At the r²SCAN level, lutetium orthotantalate (I4_1/a) shows a volume per atom of 11.9 A^3/atom. Measurements on LuTaO4 (P2/c) find a volume of 11.92 Å³/atom (diffraction).
At the GGA-PBEsol level, LaTiNbO6 (P-31c) shows a lowest zone-centre optic mode frequency (negative when imaginary) of -72.53 cm^-1, an orientationally averaged electronic relative permittivity εr,∞ of 5.218, a directionally averaged long-wavelength refractive index of 2.284 and a Δn (ne − no) of -0.262.